First-principles data

crystal & space group & case & method & remark & result & expt. \\
\hline
In2TeS4 & I4/m, No. 87 & - & r²SCAN & - & unit-cell parameter a 7.420 Å; cell parameter along the c axis 6.797 Å; calculated density 4.309 g/cm^3; mean nearest-neighbor separation 2.529 Å; mean interatomic distance between indium and its 4 nearest neighbouring atoms 2.499 Å & - \\
Al6Ga2Ni & P-62m, No. 189 & - & r²SCAN & - & lowest optical phonon frequency at Γ (imaginary shown as negative) 96.14 cm^-1 & - \\
Zn3MgSe4 & R3m, No. 160 & lattice fixed to that of CdZn3Se4 & HSE06 & - & lowest optical phonon frequency at Γ (imaginary shown as negative) 41.71 cm^-1 & - \\
PdCs2Te2 & Immm, No. 71 & - & r²SCAN & without LO-TO splitting & highest phonon wavenumber at q = 0 (without LO–TO splitting) 189 cm^-1 & - \\
Au2ThNa2Se4 & C2/m, No. 12 & - & r²SCAN & - & computed electronic band gap 0.3 eV & - \\
Sn2Mn2Ba & I4/mmm, No. 139 & [100]–[001] shear strain: +0.75% & r²SCAN & - & magnetization M 0.0 μB per atom & - \\
CsBiIn2Br6 & R3 & - & PET-OMat-S (machine-learned potential) & - & formation energy -1.1 eV per atom & - \\
Y2Co2RhSi & C2/m & - & PET-OMat-S (machine-learned potential) & - & formation energy -0.6 eV per atom & - \\
Ni2AgMo & Pmm2, No. 25 & - & MACE-MPA-0 (machine-learned potential) & - & formation energy 0.2 eV per atom & - \\
orthorhombic AgCNS & Pnnm, No. 58 & - & r²SCAN & - & mean atomic volume 20 Å^3/atom & volume = 20.16 Å³/atom (diffraction) \\
Hg2ZnMgS4 & I-42m, No. 121 & - & HISS & - & compression modulus 68 GPa & - \\
RhRb4O4 & C2/m, No. 12 & - & SCAN0 & - & magnetization M 0.3 μB per atom & - \\
Ti2NbHfN2 & Pm, No. 6 & lattice fixed to that of HfZrTi2N2 & HSE06 & - & near-Fermi-level density of states (DOS, window half-width ≈ 0.2 eV) 0.332 states/eV per atom & - \\
Al2CuNiCo & P3m1, No. 156 & [0001]–[1-100] shear strain: +1.5% & PBEsol & without LO-TO splitting & highest phonon wavenumber at q = 0 (without LO–TO splitting) 409 cm^-1 & - \\
LiAuP2 & C2/m & - & r2SCAN+rVV10 & - & directional harmonic mean hole mass ⟨1/mh*⟩⁻¹ 0.287 m₀ & - \\
diphosphorus triselenide & P-3m1, No. 164 & - & rVV10 & - & C33 51.96 GPa; C44 9.32 GPa; VRH Poisson's ratio 0.283 & - \\
B3 aluminum monophosphide & - & biaxially strained by +0.5% in the (110) plane & r²SCAN & - & elastic strain energy 0.601 meV atom⁻¹; mean biaxial stress (tension positive) 0.950 GPa & - \\
HgAgNaSiSeTe3 & P1, No. 1 & - & r²SCAN & - & polycrystalline transverse sound velocity 1.231 km/s; Debye temperature from elastic constants 130.8 K & - \\
Cu5AuAg2 & Cmmm, No. 65 & - & EAM (force field) & doubtful: it relaxed to a cell whose proportions differ from the given one's by over 8% & polycrystalline transverse sound velocity 1.562 km/s; Debye temperature from elastic constants 218.1 K & - \\
Sr4PtAu & P4/mmm & - & PBEsol & - & near-Fermi-level density of states (DOS, window half-width ≈ 0.2 eV) 0.613 states/eV per atom; Voigt–Reuss–Hill shear modulus 9.69 GPa; polycrystalline Young's modulus (Hill) 26.38 GPa; C11 45.20 GPa; C12 36.70 GPa; C13 13.37 GPa & - \\
Cu3AsS4 & P-43m, No. 215 & - & r2SCAN+SOC & - & near-Fermi-level density of states (DOS, window half-width ≈ 0.2 eV) 0.279 states/eV per atom & - \\
Sn3Sr2O8 & C2/m, No. 12 & - & r²SCAN & - & directional harmonic mean hole mass ⟨1/mh*⟩⁻¹ 4.621 m₀; Γ-point frequency of the computational cell's topmost phonon branch 619.0 cm^-1 & - \\
carbon dioxide & P42/mnm, No. 136 & under 6 GPa & TPSSh & doubtful: the step to a band edge, which was taken from another method's bands, may not hold here & computed electronic band gap 7.9 eV & - \\
SnAu2Ti & P4/mmm, No. 123 & - & r²SCAN & - & formation energy -0.3 eV per atom & - \\